Task: estimate the HSEsol result for Mg substituting for Hf in tetragonal HfNi2Si2 in I4/mmm (1 in 5).
Answer: D(E) averaged from about 0.4 eV below to about 0.4 eV above EF 0.333 states/eV per atom

Q: What does r2SCAN+D3(BJ) give for Sb substituting for S (site 3 of 4) in monoclinic Pt4S4Se3Te in Pm (1 in 8)?
A: The D(E) averaged from about 0.4 eV below to about 0.4 eV above EF is 0.210 states/eV per atom.

Q: What does r²SCAN give for Hf4Zn2In5 in P2/m?
A: The D(E) averaged from about 0.4 eV below to about 0.4 eV above EF is 0.358 states/eV per atom, the Voigt–Reuss–Hill shear modulus is 60.04 GPa, the Hill-averaged Young's modulus is 150.6 GPa, the Voigt-Reuss-Hill Poisson ratio ν_VRH is 0.254, the longitudinal acoustic velocity (polycrystalline average) is 4.161 km/s and the transverse wave speed cT in a polycrystalline solid is 2.389 km/s.

Q: What does vdW-DF3-opt2 give for Ba substituting for Ta (site 2 of 2) in 6R-TaSe2 (1 in 8)?
A: The D(E) averaged from about 0.4 eV below to about 0.4 eV above EF is 0.516 states/eV per atom.

Q: What does r²SCAN give for trigonal TiNbMo in P3m1?
A: The D(E) averaged from about 0.4 eV below to about 0.4 eV above EF is 1.074 states/eV per atom.

Task: estimate the HSE06+D3(BJ) result for Te substituting for S (6-fold site) in ikunolite (Bi4S3) (1 in 12).
Answer: D(E) averaged from about 0.4 eV below to about 0.4 eV above EF 0.145 states/eV per atom

Task: estimate the HSEsol result for a neutral missing As atom in tetragonal ScNi4As2 in P4_2/mnm (28-atom cell).
Answer: D(E) averaged from about 0.4 eV below to about 0.4 eV above EF 0.488 states/eV per atom

Task: estimate the r2SCAN+rVV10 result for a neutral missing Sn atom (site 4 of 4) in monoclinic Sn4GeSi9 in Cm (42-atom cell) (remark: doubtful: a label or description may not fit the structure that was computed).
Answer: D(E) averaged from about 0.4 eV below to about 0.4 eV above EF 0.157 states/eV per atom

Task: estimate the HISS+SOC result for monoclinic Y6AuSe5 in C2/m.
Answer: D(E) averaged from about 0.4 eV below to about 0.4 eV above EF 0.253 states/eV per atom

Task: estimate the PBEsol result for orthorhombic Zr4IrPt7Ag4 in Immm (middle pair).
Answer: D(E) averaged from about 0.4 eV below to about 0.4 eV above EF 0.372 states/eV per atom

Task: estimate the r2SCAN+SOC result for a neutral Ge antisite on the C site in hexagonal Lu5Ge3C in P6_3/mcm (36-atom cell).
Answer: D(E) averaged from about 0.4 eV below to about 0.4 eV above EF 0.397 states/eV per atom

Q: What does HISS give for rhombohedral Sc4Rh2CoPd in R-3m (remark: doubtful: a missing or small moment may come from starting with too little spin, or none)?
A: The D(E) averaged from about 0.4 eV below to about 0.4 eV above EF is 0.431 states/eV per atom.

Task: estimate the PBEsol result for a neutral N interstitial in Ba3LaO4 in C2/m (32-atom cell).
Answer: D(E) averaged from about 0.4 eV below to about 0.4 eV above EF 0.124 states/eV per atom

Q: What does r2SCAN+SOC give for monoclinic SrLa2Ag2Al7 in C2/m?
A: The D(E) averaged from about 0.4 eV below to about 0.4 eV above EF is 0.409 states/eV per atom.

Task: estimate the PBEsol result for a neutral missing Ir atom (site 1 of 4) in tetragonal W2Ir9Pt in P4/mmm (48-atom cell).
Answer: D(E) averaged from about 0.4 eV below to about 0.4 eV above EF 0.690 states/eV per atom

Task: estimate the HSE06 result for Mn substituting for Ti (next to 2 Ge, 2 Mo, 3 Si and 4 Ti) in monoclinic Ti5Mo5Ge3Si3 in Cm (1 in 10).
Answer: D(E) averaged from about 0.4 eV below to about 0.4 eV above EF 0.383 states/eV per atom, spin polarization near the Fermi level 3.03 %, total spin moment ms of the cell 4.029 μB and maximum spin magnetic moment on a single atom 4.002 μB

Task: estimate the rVV10 result for TiMo3S7Se in Pm.
Answer: D(E) averaged from about 0.4 eV below to about 0.4 eV above EF 0.356 states/eV per atom

Q: What does PBEsol+SOC give for tetragonal DyNi2Ge2 in I4/mmm?
A: The D(E) averaged from about 0.4 eV below to about 0.4 eV above EF is 1.564 states/eV per atom, the maximum spin magnetic moment on a single atom is 4.571 μB and the max. abs. orbital moment on a single atom is 2.779 μB.

Task: estimate the MGGAC result for a neutral Ti vacancy (site 5 of 6) in Ti2CN in P3m1 (48-atom cell).
Answer: D(E) averaged from about 0.4 eV below to about 0.4 eV above EF 0.221 states/eV per atom

Q: What does HSE12s give for a neutral missing Ga atom (site 3 of 3) in monoclinic Mg6InGa5 in C2/m (24-atom cell)?
A: The D(E) averaged from about 0.4 eV below to about 0.4 eV above EF is 0.340 states/eV per atom.

Q: What does vdW-DF-cx give for La2CuAuIn6 in Amm2?
A: The D(E) averaged from about 0.4 eV below to about 0.4 eV above EF is 0.352 states/eV per atom.

Q: What does vdW-DF2 give for L12 Fe3Ga?
A: The D(E) averaged from about 0.4 eV below to about 0.4 eV above EF is 0.749 states/eV per atom, the spin polarization near the Fermi level is -13.35 % and the maximum spin magnetic moment on a single atom is 2.282 μB.
When Fe3Ga (Fm-3m) is measured, the ordered moment is 2.5 μB (for Fe).

Q: What does rVV10 give for Sn substituting for Al (next to 4 Rh and 4 Ru) in tetragonal Ru3RhAl4 in P4/mmm (1 in 16) (remark: doubtful)?
A: The D(E) averaged from about 0.4 eV below to about 0.4 eV above EF is 0.588 states/eV per atom.

Q: What does PBEsol give for Hf substituting for Cr in rocksalt CrN (12.5% Hf) (remark: not the ground state; doubtful)?
A: The D(E) averaged from about 0.4 eV below to about 0.4 eV above EF is 0.648 states/eV per atom, the spin polarization near the Fermi level is 58.48 %, the total spin moment ms of the cell is 13.69 μB and the maximum spin magnetic moment on a single atom is 2.463 μB.

Q: What does HSE06 give for monoclinic NbCr2W2 in Cm?
A: The D(E) averaged from about 0.4 eV below to about 0.4 eV above EF is 0.400 states/eV per atom.

Task: estimate the PBEsol result for a neutral Si antisite on the Au site in orthorhombic LaYAuSi3 in Fmmm (24-atom cell).
Answer: D(E) averaged from about 0.4 eV below to about 0.4 eV above EF 0.353 states/eV per atom

Task: estimate the r2SCAN+rVV10+SOC result for triclinic SrPt2In2 in P-1.
Answer: D(E) averaged from about 0.4 eV below to about 0.4 eV above EF 0.461 states/eV per atom

Task: estimate the HSE06 result for hexagonal ZrNi6Si4 in P-6m2.
Answer: D(E) averaged from about 0.4 eV below to about 0.4 eV above EF 0.351 states/eV per atom

Q: What does r²SCAN give for S substituting for Te (site 4 of 5) in triclinic Ti3Te5 in P-1 (1 in 20)?
A: The D(E) averaged from about 0.4 eV below to about 0.4 eV above EF is 0.673 states/eV per atom.

Q: What does BEEF-vdW give for trigonal Pd2In3 in P-3m1 (remark: doubtful)?
A: The D(E) averaged from about 0.4 eV below to about 0.4 eV above EF is 0.330 states/eV per atom.

Task: estimate the HSE12s result for monoclinic Ti2Ta3Si4 in P2_1/c.
Answer: D(E) averaged from about 0.4 eV below to about 0.4 eV above EF 0.319 states/eV per atom

Task: estimate the PBEsol result for a neutral Co antisite on the Ag site (next to 6 Ag, 3 Co and 3 Cu) in rhombohedral Co2Ag2Cu in R3m (35-atom cell).
Answer: D(E) averaged from about 0.4 eV below to about 0.4 eV above EF 0.960 states/eV per atom, spin polarization near the Fermi level -68.82 %, total spin moment ms of the cell 25.05 μB and maximum spin magnetic moment on a single atom 1.803 μB